DFT results

Calculations on TcFeOsGe [F-43m] with r²SCAN yield a density of 12.89 g/cm³, a cohesive energy of 5.73 eV/atom and a states at Fermi level of 0.522 per eV per atom.
Calculations on NbO2(CNO) [C2] with r2SCAN+rVV10 yield a lowest optical vibration of -22 cm⁻¹ and a highest vibration at Γ, with the longitudinal shift of 2294 cm⁻¹.
With PBEsol, we obtain for Ac3In [Pm-3m] (wavelength: 532, thickness: 10) a yellowness b* of 1, a chroma C* of 5, a share of sunlight that a flat surface absorbs of 32 %, a transmittance of daylight through a film 10 nm thick of 19 %, a width of the hyperbolic range of photon energy of 0.00 eV and a contrast of the reflectance between polarisations at 532 nm of 0 points.
Calculations on Ti2MoRu [Fm-3m] with r²SCAN yield a volume of 15.0 Å³ per atom.
Calculations on As2O3Te2Cl8 [P-43m] with r2SCAN+D4 yield a density of 2.73 g/cm³.
With isotropic Eliashberg theory in PBEsol, we obtain for RaPd2Cd2 [I4/mmm] a superconducting temperature by isotropic Eliashberg theory of 0.0 K.
Calculations on NaLi2Cu3N2 [C2] with r²SCAN yield a magnetic moment of 0.00 μB per atom.
With PBE, we obtain for Ca2Au2Bi [Cmmm] a volume of 26.0 Å³ per atom.
As measured, Ca3PN (Pm-3m) has a volume of 21.16 Å³/atom (diffraction). With r2SCAN+rVV10, we obtain for Ca3PN [R-3c] a volume of 20.6 Å³ per atom.
Calculations on NaRhH3 [Pm-3m] with r²SCAN yield a phonon-limited resistivity at 300 K along the best direction in r2SCAN of 1.19 μΩ cm, a ratio of the highest to the lowest resistivity by direction in r2SCAN of 1, a phonon-limited resistivity at 77 K by Ziman's formula in r2SCAN of 0.06 μΩ cm, a rise of the phonon-limited resistivity with temperature at 300 K of 0.82 % per K, a Drude lifetime of the electrons at 300 K in r2SCAN of 103.3 fs and a plasma energy in r2SCAN of 6.31 eV.
With r2SCAN+rVV10, we obtain for Cs2HgF4 [I4/mmm] a formation energy of -2.46 eV per atom.
With an independent-particle absorption spectrum (r2SCAN, shifted to G0W0's gap), we obtain for K4SeS [P4/mmm] (gap: G0W0, wavelength: 589, thickness: 500) a theoretical height of the onset of absorption above the band gap of 0.19 eV, a refractive index at 589 nm of 1.74 and a birefringence at 589 nm of 0.001.